{"compound": "Hg₂CdBeTe₄", "space_group": "P4̄2m, #111", "method": "r2SCAN", "computed minimum direct band gap [eV]": 0.755}
{"compound": "tetradymite-type Bi2Te2Se", "space_group": "R-3m", "method": "DD-r2SCANH", "computed minimum direct band gap [eV]": 0.699, "lab value": "band gap = 0.3 eV (n-type)"}
{"compound": "ordered Ge₀.₂₅Si₀.₇₅", "space_group": "I4̄2d, #122", "system": "+1.5% [100] uniaxial strain", "method": "HSE06", "computed minimum direct band gap [eV]": 1.104, "strain energy per atom [meV/atom]": 1.877, "uniaxial stress (tension positive) [GPa]": 1.955}
{"compound": "wurtzite GaAs", "space_group": "P63mc", "system": "-1.5% biaxial strain in the (11-20) plane", "method": "SCAN0", "computed minimum direct band gap [eV]": 2.109, "lab value": "unstrained GaAs (zincblende, F-43m): band gap = 1.42 eV (300 K, spectroscopic ellipsometry)"}
{"compound": "Ag2Ga2STe3", "space_group": "C2", "system": "at 1.5 GPa", "method": "TASK", "computed minimum direct band gap [eV]": 1.538}
{"compound": "AlY₂N₃", "space_group": "Immm, #71", "system": "+0.8% isotropic strain within the (010) plane", "method": "HSE06", "computed minimum direct band gap [eV]": 2.277}
{"compound": "Fr₂AsCl₅", "space_group": "I4mm, #107", "method": "M06-SX", "computed minimum direct band gap [eV]": 4.690}
{"compound": "ordered Mg₀.₅Zn₀.₅S", "space_group": "P3m1, #156", "system": "under biaxial strain of +2.4% in the (0001) plane, other dimensions fixed", "method": "vdW-DF3-opt2", "computed minimum direct band gap [eV]": 2.082}
{"compound": "HfTa2WO10", "space_group": "P4mm", "method": "r2SCAN+rVV10", "computed minimum direct band gap [eV]": 2.105}
{"compound": "SrB₂PtO₆", "space_group": "R3̄, #148", "system": "at 8 gigapascals", "method": "HLE16", "computed minimum direct band gap [eV]": 2.438}
{"compound": "Al4P3As", "space_group": "R3m", "system": "at 2 GPa", "method": "rMGGAC", "computed minimum direct band gap [eV]": 2.940}
{"compound": "AlNO₄", "space_group": "I4̄, #82", "method": "PBEsol", "computed minimum direct band gap [eV]": 6.453}
{"compound": "GaPO₂Se₂", "space_group": "P1, #1", "method": "HSE06", "computed minimum direct band gap [eV]": 3.850}
{"compound": "Sr₂BaO₃", "space_group": "Immm, #71", "method": "HSE06", "computed minimum direct band gap [eV]": 3.763}
{"compound": "Ga3AlPSb3", "space_group": "Cm", "system": "-1% biaxial strain in the (010) plane", "method": "B1WC", "computed minimum direct band gap [eV]": 0.830}
{"compound": "HfZnN₂", "space_group": "P3m1, #156", "system": "+4.5% [0001] uniaxial strain", "method": "DD-r2SCANH", "computed minimum direct band gap [eV]": 3.404}
{"compound": "Sc₂MgSe₄", "space_group": "R3̄m, #166", "method": "r2SCAN+D3(BJ)", "computed minimum direct band gap [eV]": 2.211, "lab value": "Sc2MgSe4 (Fd-3m): band gap = 2.3 eV (powder, optical absorption)"}
{"compound": "InSrP", "space_group": "P3m1, #156", "method": "BLYP+D3", "computed minimum direct band gap [eV]": 0.789}
{"compound": "cubic diamond (C)", "system": "sheared by +2.25% between the [001] and [110] axes", "method": "LDA", "computed minimum direct band gap [eV]": 5.253, "lab value": "unstrained C (diamond, Fd-3m): smallest direct gap = 7.4 eV (300 K)"}
{"compound": "Li₂NaSb", "space_group": "R3m, #160", "method": "HSE06", "computed minimum direct band gap [eV]": 1.116}
{"compound": "Hg₃NI₃", "space_group": "Pm, #6", "method": "HISS+SOC", "computed minimum direct band gap [eV]": 1.035}
{"compound": "AlAgMg₂Se₄", "space_group": "I4̄2m, #121", "method": "HSE06", "computed minimum direct band gap [eV]": 2.925, "hole conductivity effective mass (directional harmonic mean) [m_0]": 1.500, "GH [GPa]": 18.35, "aggregate Young's modulus Y (VRH) [GPa]": 49.35, "C11 [GPa]": 69.58, "C12 [GPa]": 45.55}
{"compound": "SnCd₂SiSb₄", "space_group": "I4̄, #82", "method": "HSE06", "computed minimum direct band gap [eV]": 0.523, "hole conductivity effective mass (directional harmonic mean) [m_0]": 0.085}
{"compound": "RbCsTe", "space_group": "F4̄3m, #216", "method": "RS-DDH", "computed minimum direct band gap [eV]": 3.873}